Computed values

With GGA-PBEsol, we obtain for PbLaAgSe₃ (#11) an average volume per atom of 27.1 Å³ per atom. Calculations on gadolinium hydride (GdH$_3$) (P6$_3$/mmc) (-2% biaxial strain in the (0001) plane) with HSE yield a DOS near E$_F$ (about ±0.2 eV) of 0.017 states/eV per atom and a largest single-site spin moment (m$_{max}$) of 6.862 μB. With revTPSS, we obtain for the Sc-Fe-Al-Ga compound Sc$_2$FeAl$_4$Ga$_2$ (I4/mmm) a DOS near E$_F$ (about ±0.2 eV) of 0.504 states/eV per atom. Calculations on lead selenide (PbSe) (I4/mmm) with HSE yield a calculated VBM–CBM gap of 1.04 eV. In the lab, PbSe (phase not stated) shows a band gap of 0.27 eV (300 K, at L point). With GGA-PBEsol, we obtain for BiInO3 (Pcca) an average volume per atom of 15.4 Å³ per atom. In experiments on BiInO3 (Pna21), the volume is 13.99 Å³/atom (diffraction). Calculations on Sr2PtNi3 (R-3m) with GGA-PBEsol yield an average volume per atom of 17.0 Å³ per atom. With r²SCAN, we obtain for the Nb-Co-Ni-Cu compound Nb$_4$Co$_3$Ni$_3$Cu$_2$ (Pm) (on the lattice of Nb4Co3Ni3Al2) a DOS near E$_F$ (about ±0.4 eV) of 1.204 states/eV per atom. Calculations on Mo$_3$SSe$_7$V (Pm) with r²SCAN+rVV10 yield a DOS near E$_F$ (about ±0.4 eV) of 0.294 states/eV per atom. With revPBE0, we obtain for InLiNaSbS₄ (P2/m, No. 10) a calculated minimum direct energy gap of 2.867 eV. With r²SCAN+rVV10, we obtain for lanthanum lead iodide (La$_2$PbI$_2$) (R-3m) (+0.5% biaxial strain in the (001) plane) an average volume per atom of 40.8 Å³ per atom. Calculations on Ge$_2$Pt$_2$SeTe (P2$_1$) (+2% uniaxial strain along [010], other dimensions held) with HSE yield a calculated VBM–CBM gap of 0.46 eV. Calculations on GeMg$_2$O$_4$ (Imma) with GGA-PBEsol yield an average volume per atom of 10.3 Å³ per atom. Measurements on GeMg2O4 (Fd-3m) find a volume of 10.01 Å³/atom (diffraction). With r²SCAN-L, we obtain for hafnium antimonide (HfSb) (P2$_1$3) a DOS near E$_F$ (about ±0.2 eV) of 0.379 states/eV per atom. Calculations on potassium lanthanum zirconium oxide (KLaZr$_2$O$_6$) (C2/m) with optB88-vdW yield a calculated VBM–CBM gap of 3.74 eV. Calculations on Co4FePtNi12 (P-1) (+2% uniaxial strain along [100]) with EAM (force field) yield an E$_{strain}$ of 2.733 meV atom⁻¹ and a uniaxial stress σ (positive in tension) of 3.939 GPa. Calculations on the Ta-Cr compound Ta$_3$Cr$_2$ (I4/mmm) (+3.6% biaxial strain in the (001) plane) with GGA-PBEsol yield an average volume per atom of 15.6 Å³ per atom. With HSEsol, we obtain for the Co-Pt-Mn compound CoPt$_3$Mn$_4$ (C2/m) (remark: not the ground state) a DOS near E$_F$ (about ±0.2 eV) of 0.388 states/eV per atom, a near-E$_F$ spin polarization of -36.37 % and a largest single-site spin moment (m$_{max}$) of 4.179 μB. Calculations on gold fluoride (AuF$_3$) (C2/m) with HSE06+D3(BJ) yield a spectral reflectance at 589 nm of 7.372 %, a refractive index n (λ = 589 nm) of 1.745, an extinction coefficient k at 589 nm of 0.000, a refractive index n (λ = 193 nm) of 2.242 and an extinction coefficient k at 193 nm of 0.083. With HSE, we obtain for Li3PSe4 (Pmn21) (-0.8% biaxial strain in the (010) plane) a longest center-to-vertex distance in the P coordination polyhedron of 2.209 Å and an ε$_{zz}$ (z normal to the (010) plane) of 0.791 %. With SevenNet-l3i5 (machine-learned potential), we obtain for CdZn3SiO6 (R3m) an average volume per atom of 11.8 Å³ per atom. Calculations on B$_4$GaP$_2$Sb$_3$ (R3m) with SCAN (remark: doubtful: it includes the strain energy of another functional's geometry) yield an E$_{form}$ of 0.20 eV/atom. Calculations on the Co-Al compound Co$_5$Al (P-62m) (+2% biaxial strain in the (0001) plane) with GGA-PBEsol yield a length of lattice vector a of 4.380 Å, a length of lattice vector c of 3.974 Å, a crystal density of 8.091 g cm⁻³, a mean nearest-neighbor separation of 2.460 Å, a minimum first-shell coordination distance d$_{min}$ of Al of 2.488 Å and a longest center-to-vertex distance in the Al coordination polyhedron of 2.529 Å. With WC, we obtain for cadmium zinc oxide (CdZn$_2$O$_3$) (P3m1) a calculated VBM–CBM gap of 0.00 eV. Calculations on ScAlO3 perovskite (Pnma) with HSE yield a calculated minimum direct energy gap of 6.731 eV and a median optical transition energy E$_{med}$ of 10.64 eV.